Computed values

Cu2HgSiS4 (I-42m), temperature: 600, bands: hse06, carriers: holes, doping: 19 by phonons at Γ and the response to a field (r2SCAN) → static relative permittivity supplied to AMSET 13.0, effective polar optical phonon energy 19 meV
K2TiSi3O9 (R3, #146) by r2SCAN → shear elastic modulus 43 GPa, Young's modulus E 101 GPa
Co7Pd (P-6m2) by phonons alone in PBEsol, with the spins held in order, at 300 K → phonon-limited electron MFP at 300 K 57.3 nm, resistivity due to electron-phonon scattering at 300 K 2.95 uOhm cm
ZnBeTe2 (P-4m2, #115) by TASK → excess of the minimum direct energy gap over Eg (DFT, TASK functional) 0.59 eV
Ba2GaSn3 (Cm) by r2SCAN → density 5.71 g/cm³, energy above the convex hull of competing phases 18 meV atom⁻¹, cohesive energy (E_coh) 3.45 eV/atom, DOS at the Fermi level 0.43 per eV per atom
Ba3W2O9 (R-3c, #167) by r2SCANh → cell volume per atom 14.8 Å3/atom; vs expt.: volume 14.77 Å³/atom (diffraction)
ZnInGaTe4 (I-4, #82), temperature: 300 by Boltzmann equation in PET-MAD, on a structure that the potential relaxed and DFT didn't → wave-like tunneling fraction of κL at 300 K from the Boltzmann transport equation with a machine learning potential 1.00 %, four-phonon scattering rate normalized to the total rate for heat-carrying phonons at 300 K (BTE with MLP force constants) 8.0 %, phonon mean-free-path at a normalised accumulated thermal conductivity of 0.5 at 300 K (Peierls–Boltzmann equation, ML interatomic potential) 87.9 nm, κL along a at 300 K (MLIP, BTE) 4.98 W m-1 K-1, κL along b at 300 K (BTE, MLIP) 4.98 W m-1 K-1, lattice thermal conductivity along the c axis at 300 K (BTE, MLIP) 4.46 W m-1 K-1
Tl6TeO6 (R-3, #148) by r2SCAN+U → density 9.51 g/cm³, energy above the convex hull of competing phases -40 meV atom⁻¹
Mn5GeSi2(111) surface (Amm2, #38) by r2SCAN → surface energy 1.70 J/m²
BaPtIn2 (Cmcm, #63) by r2SCAN → shear elastic modulus 25 GPa, Young's modulus E 64 GPa
ScAsS (Pnma, #62) by r2SCAN → density 4.26 g/cm³, energy above the convex hull of competing phases 111 meV atom⁻¹, cohesive energy (E_coh) 4.75 eV/atom
high-barium disilicate by r2SCAN0 → computed minimum vertical gap between the valence and conduction bands 7.67 eV, density 3.76 g/cm³, energy above the convex hull of competing phases -3 meV atom⁻¹; vs expt.: BaSi2O5 (Pnma): density 3.73 g/cm³ (given as specific gravity)
NaGaTe2 (I4/mcm, #140) by Boltzmann equation in r2SCAN → mean phonon Γ/ω at 300 K (r2SCAN BTE) 10.11 %
Ta4GaSi(111) surface (P4/mcc, #124) by r2SCAN → surface energy 2.71 J/m²
AgCuHgSiS4 (I-4) by r2SCAN → phononic thermal conductivity κph parallel to the crystallographic a axis at 300 K from the BTE at the r2SCAN level 0.91 W m-1 K-1, phonon thermal conductivity along b at 300 K from r²SCAN Boltzmann transport calculations 0.91 W m-1 K-1, r2SCAN BTE lattice thermal conductivity along c at 300 K 0.52 W m-1 K-1, r2SCAN BTE mean free path Λ50 at 50% thermal conductivity accumulation at 300 K 17.2 nm, mean κ_lat at 300 K with no phonon–isotope scattering (r2SCAN phonon BTE) 0.78 W m-1 K-1, four-phonon scattering rate of heat-carrying phonons normalized to their total rate at 300 K (Boltzmann equation, r2SCAN functional) 29.5 %
Zr3Tc2Ga (P-3m1, #164) by r2SCAN → enthalpy of formation -0.52 eV/atom
RaCuZnF7 (P21/c, #14) by r2SCAN+U → Λ50 (r2SCAN+U phonon BTE, 300 K) 36.4 nm, relative weight of four-phonon processes in the scattering of heat-conducting phonons at 300 K (r2SCAN+U Boltzmann transport) 6.3 %
PrGeO(0001) surface (R-3m, #166) by r2SCAN+rVV10 → surface energy 1.19 J/m²
Y2SiTe (R-3m, #166) by the bands' velocities (r2SCAN, with PBEsol's spin-orbit correction) → plasma energy ħω_p (r2SCAN) 1.77 eV
CuPdO2 (Pmna, #53) by r2SCAN → total magnetic moment per atom 0.00 Bohr magnetons per atom
Ba4UN4 (C2/m, #12) by r2SCAN → density 5.82 g/cm³, energy above the convex hull of competing phases -46 meV atom⁻¹, cohesive energy (E_coh) 4.68 eV/atom, DOS at the Fermi level 0.31 per eV per atom
Y5V2O12 (P-1, #2) by r2SCAN+U → total magnetic moment per atom 0.00 Bohr magnetons per atom
chalcopyrite copper aluminium diselenide, gap: HSE06, wavelength: 193, period: 100, width: 30, height: 200 by r2SCAN with the gap of HSE06, with independent particles → index of refraction of the film at 193 nm 2.91, extinction coefficient k of the film at 193 nm 1.01
Heusler Ir2MnGa by r2SCAN → enthalpy of formation -0.50 eV/atom